First-principles data

## Cu2InAlS4 (space group I-42m)
DFT-r2SCAN results
cell volume per atom: 19.7 Å³ per atom

## AlIn2Mg (space group I-4m2), (001) in-plane biaxial strain of -1.5%
DFT-PBEsol results
cell volume per atom: 21.5 Å³ per atom

## Sb2SnTe4 (space group R-3m)
DFT (LDA) results
cell volume per atom: 31.1 Å³ per atom
experiment: volume = 31.94 Å³/atom (diffraction)

## Ag2BaGeSSe3 (space group P1), uniaxial [100] strain of -1%
PET-OMat-S (machine-learned potential) results
cell volume per atom: 27.1 Å³ per atom

## CoMoTi (space group Imma)
DFT-HSE06 results
cell volume per atom: 14.2 Å³ per atom

## Mg2Cu3Bi (space group R-3m)
DFT-PBEsol results
cell volume per atom: 17.7 Å³ per atom

## Mo3Nb3RhRu (space group Pmm2)
DFT-PBEsol results
cell volume per atom: 15.8 Å³ per atom

## BaPt2Cd (space group R-3m)
rMS-RPBEl results
cell volume per atom: 26.4 Å³ per atom

## B2Rh3Y (space group P6/mmm)
DFT-PBEsol results
cell volume per atom: 12.9 Å³ per atom

## Be3Hg4Se2Te5 (space group R3m)
DFT-r2SCAN results
cell volume per atom: 28.1 Å³ per atom

## ScIn2N3 (space group P-3m1), -1.5% biaxial strain in the (0001) plane
DFT-PBEsol results
cell volume per atom: 11.8 Å³ per atom

## Al3O6Y (space group R3)
HISS results
cell volume per atom: 9.5 Å³ per atom

## WTiO4 (space group Imm2)
HSE12 results
cell volume per atom: 15.5 Å³ per atom

## CaO2Sr (space group P4/mmm), superlattice period 1 + 1
revTPSS results
cell volume per atom: 15.8 Å³ per atom

## MgO2Zn (space group Pmmn), at 8 GPa
DFT-r2SCAN results
cell volume per atom: 9.1 Å³ per atom

## AlCTiW (space group P-3m1)
mBEEF results
cell volume per atom: 13.2 Å³ per atom

## Al2B6Ga (space group R-3m)
DFT (LDA) results
cell volume per atom: 8.5 Å³ per atom

## Zn2SeTe (space group P3m1)
Stillinger-Weber (force field) results
cell volume per atom: 25.6 Å³ per atom

## Ba2MgB2O6 (space group R-3m)
DFT (LDA) results
cell volume per atom: 11.9 Å³ per atom
experiment: volume = 12.38 Å³/atom (diffraction)

## BaO4Sr3 (space group Cmmm)
DFT-HSE06 results
cell volume per atom: 18.1 Å³ per atom

## AlMoNb2 (space group P4/mmm)
mBEEF results
cell volume per atom: 16.5 Å³ per atom

## InV2 (space group I4/mmm), (001) in-plane biaxial strain of -3%
DFT-PBEsol results
cell volume per atom: 15.0 Å³ per atom

## AlInPSb (space group R3m)
DFT-PBEsol results
cell volume per atom: 27.1 Å³ per atom

## C2TiW2 (space group Immm)
DFT-PBEsol results
cell volume per atom: 11.5 Å³ per atom

## Na2LaO6I (space group R-3), -2% biaxial strain in the (11-20) plane
DFT-PBEsol results
cell volume per atom: 13.5 Å³ per atom

## Cd2Mg2SSe3 (space group P3m1)
DFT-HSE06 results
cell volume per atom: 26.8 Å³ per atom

## Au5PZr (space group P4/mmm)
vdW-DF3-opt2 results
cell volume per atom: 18.7 Å³ per atom

## O6PbRuSc2 (space group R3)
DFT-r2SCAN results
cell volume per atom: 12.7 Å³ per atom

## Mg4PbPt2SnSr2 (space group Amm2)
N12 results
cell volume per atom: 24.5 Å³ per atom

## CuHfRh2 (space group P4/mmm)
PET-OMat-S (machine-learned potential) results
cell volume per atom: 14.9 Å³ per atom

## SrRh2As2 (space group P3221)
HSE12s results
cell volume per atom: 20.1 Å³ per atom

## AgCeGe (space group P6_3mc)
DFT-PBEsol results
cell volume per atom: 21.6 Å³ per atom
experiment: volume = 22.98 Å³/atom (diffraction)